Computed values

[LDA] Cu2V, thin (101)-oriented layer, roughly 10 Å in thickness, corresponding to a {331} face of the cubic parent: density of states within about 0.2 eV of the Fermi level = 0.954 states/eV per atom
[GGA-PBEsol] NiHf6Si2 [P-62m, hexagonal], Al dopant on a Si site, 1 out of 6: density of states within about 0.4 eV of the Fermi level = 0.858 states/eV per atom
[MACE-MPA-0 (machine-learned potential)] La2PdAs [Cmcm]: shear modulus (Hill average) = 25.37 GPa, Young's modulus (Hill average) = 66.33 GPa, Poisson's ratio (Hill average) = 0.307, longitudinal speed of sound in a polycrystal = 3.671 km/s, transverse speed of sound in a polycrystal = 1.936 km/s, elastic Debye temperature = 211.8 K
[r2SCAN+SOC] Ga2ZnCuRh4 [P4/mmm, tetragonal]: density of states within about 0.4 eV of the Fermi level = 0.594 states/eV per atom
[r²SCAN] TaYO4(100) slab [Pmn21, orthorhombic], slab thickness = 7.1 Å: computed band gap = 3.62 eV [measured: TaYO4 (P2/c): optical gap 5.1 eV (at an unstated temperature, from absorption and luminescence, on a powder)]
[r²SCAN] A15 Nb3Si [Pm-3n, cubic], vanadium dopant on a Nb site, 1 out of 24: density of states within about 0.4 eV of the Fermi level = 1.030 states/eV per atom
[PET-MAD-S 1.6+D3(BJ) (machine-learned potential)] Al6AsP5 [R3, rhombohedral]: bulk modulus = 82 GPa
[HISS] Ni2AgCuIn8 [P422], (110) surface, 9.3 Å film: work function = 4.59 eV
[MS-B86bl] Sn3O4 [P21/c, monoclinic], Ta dopant on a Sn site (3-fold site), 1 out of 12: net spin moment of the cell = 1 μB
[HSE] Na6AsBi [P-6m2], (11-20) surface, 10.5 Å film: mean distance to the nearest neighbour = 2.979 Å, distance between the film's outermost nuclei = 8.786 Å, shortest distance between two atoms = 2.835 Å
[r²SCAN] Mn3Cr4CeO12 [Im-3, cubic] (remark: not the ground state): density of states within about 0.4 eV of the Fermi level = 0.255 states/eV per atom, spin polarisation near the Fermi level = 76.57 %, largest spin moment on one atom = 3.863 μB
[CHGNet 0.3.0 (machine-learned potential)] NaO(010) slab [Immm, orthorhombic], slab thickness = 19.4 Å: surface energy = 0.33 J/m2